Calculations on Bi2PbAg2Sr2Ba2Te6 in R-3m with r2SCAN+rVV10 yield a ΔEf of -1.14 eV per atom. With r2SCAN+rVV10, we obtain for Zn3O2Se in Cc a ΔEf of -1.28 eV per atom. With r2SCAN+rVV10, we obtain for BF3 in P2_1/c a ΔEf of -3.02 eV per atom. Calculations on Ba3V4Ag3 intermetallic in C2/m (treated as non-magnetic) with r2SCAN yield a ΔEf of -0.09 eV per atom. With r2SCAN, we obtain for Fe3Pt8Al in P2/m a ΔEf of -0.47 eV per atom. Calculations on the nickel rhodium antimonide NiRh2Sb3 in P6_3/mmc with r2SCAN+rVV10 yield a ΔEf of -0.44 eV per atom. With r2SCAN, we obtain for the zirconium niobium tungsten nitride ZrNbWN5 in Pnma a ΔEf of -0.99 eV per atom. Calculations on the tin vanadium oxide Sn3VO5 in Pmmn with r2SCAN yield a ΔEf of -1.79 eV per atom. Calculations on the copper molybdenum oxide Cu2MoO5 in P-1 with r2SCAN+U yield a ΔEf of -1.32 eV per atom. Calculations on AlSbO4 in R32 with r2SCAN yield a ΔEf of -1.97 eV per atom. With r2SCAN, we obtain for Mg3HfO5 in C2/m a ΔEf of -3.14 eV per atom. Calculations on Al2GeSiTe6 in R3 with r2SCAN+rVV10 yield a ΔEf of -0.31 eV per atom. Calculations on the yttrium carbide Y9C in P2_1/m with r2SCAN yield a ΔEf of -0.11 eV per atom. Calculations on AlSi in Pmma with r2SCAN yield a ΔEf of 0.03 eV per atom. Measurements on Ti2UO6 (C2/m) find a formation enthalpy of -2978 kJ/mol, or -3.429 eV per atom (for the composition U₀.₉₇Ti₂.₀₃O₆, at 298 K, by oxide melt solution calorimetry). With r2SCAN+U, we obtain for brannerite-type Ti2UO6 a ΔEf of -3.44 eV per atom. With r2SCAN, we obtain for MgVBe2 intermetallic in P2_1/m a ΔEf of -0.10 eV per atom. With r2SCAN, we obtain for Ca10Cs5Br2Cl2F21 in Cmcm a ΔEf of -3.72 eV per atom. Calculations on the palladium tin sulfide Pd2SnS12 in P1 with r2SCAN+rVV10 yield a ΔEf of -0.19 eV per atom. With r2SCAN+U, we obtain for the magnesium cobalt oxide MgCoO3 in P-1 a ΔEf of -1.76 eV per atom. With r2SCAN, we obtain for WNi3Cu2 intermetallic in P2_1/m a ΔEf of -0.03 eV per atom. Calculations on In4(C4H10S)F12·H2O in P1 with r2SCAN yield a ΔEf of -1.45 eV per atom. With r2SCAN, we obtain for ThMn2Ni3 intermetallic in Cmmm a ΔEf of -0.30 eV per atom. Calculations on Ta2Cr3Pd7 intermetallic in P-3m1 with r2SCAN yield a ΔEf of -0.20 eV per atom. With r2SCAN, we obtain for Sc3Sn4B in P-31m a ΔEf of -0.33 eV per atom. Calculations on the iron titanium oxide Fe7Ti4O18 in P3 with r2SCAN+U yield a ΔEf of -2.25 eV per atom. Calculations on ScMgNi5 intermetallic in R-3m with r2SCAN yield a ΔEf of -0.31 eV per atom. Calculations on the barium bismuth cobalt oxide Ba2BiCoO5 in Ima2 with r2SCAN+U yield a ΔEf of -2.09 eV per atom. With HSE06, we obtain for RbK7SrMgW4ReO20(AsO4) in P1 (no spin) a ΔEf of -2.16 eV per atom. Calculations on K3SmSb2 in I-42d with HSEsol yield a ΔEf of -0.68 eV per atom. With r2SCAN+rVV10, we obtain for IrSnTeSe6 in P-3m1 a ΔEf of -0.22 eV per atom. Calculations on the thorium copper antimonide ThCu5Sb3 in P2_1/m with r2SCAN+rVV10 yield a ΔEf of -0.21 eV per atom. With r2SCAN+rVV10, we obtain for CrSeI in Pmmn a ΔEf of -0.74 eV per atom.